Calculations on hafnium titanate (I-4m2) (-2.4% biaxial strain in the (001) plane) with PBE yield a lowest ω_opt(Γ) (< 0 if imaginary) of 65.34 cm-1.

Calculations on rhombohedral perovskite potassium niobium oxide with PET-OMat-S (machine-learned potential) yield an average volume per atom of 13.7 Å^3/atom. When KNbO3 (P4mm) is measured, the volume is 12.98 Å³/atom (diffraction).

Calculations on vaterite calcium carbonate (Ama2 model) with MACE-MPA-0 (machine-learned potential) yield an average volume per atom of 12.8 Å^3/atom. As measured, it has a volume of 12.51 Å³/atom (293 K, diffraction).

Calculations on SnNF (F-43m) with HSE06 yield a computed minimum direct band gap of 1.305 eV.

With PBEsol, we obtain for a free-standing 2D crystal of germanium monoselenide (remark: doubtful) an electron affinity (EA) of 3.80 eV.

With r²SCAN+D3(BJ), we obtain for SnSeS (P3m1) (remark: doubtful) a hole conductivity effective mass (directional harmonic mean) of 0.965 m0.

Calculations on hexagonal indium(III) nitride with r²SCANh yield a computed energy gap of 0.56 eV. In experiments on InN (P63mc), the band gap is 0.7 eV (wurtzite, 298 K, approximate).

Calculations on yttrium mononitride (P6_3/mmc) with PBEsol (remark: without LO-TO splitting) yield a highest Γ-point phonon frequency of 437 cm-1.

With GFN1-xTB (tight binding), we obtain for rutile titania (P4_2/mnm) a c44 of 102.5 GPa and a ν_H of 0.249. Experimentally, it has a C44 of 125 GPa (rutile, single crystal, 293 K) and a Poisson's ratio of 0.28 (296 K, purity 99.6%, sample density 4.01 g/cm3).

Calculations on SnSi4C5 (R3m) with PBEsol yield a formation energy of 0.04 eV per atom.

With MACE-MPA-0 (machine-learned potential), we obtain for GaInAsSb (R3m) an average volume per atom of 29.7 Å^3/atom.

With GFN1-xTB (tight binding), we obtain for Si5C (I-4m2) (+1% uniaxial strain along [001]) a density of states within about 0.2 eV of the Fermi energy of 0.070 states/eV per atom, an E_strained − E_unstrained of 0.639 meV per atom and a uniaxial normal stress (compression negative) of 1.130 GPa.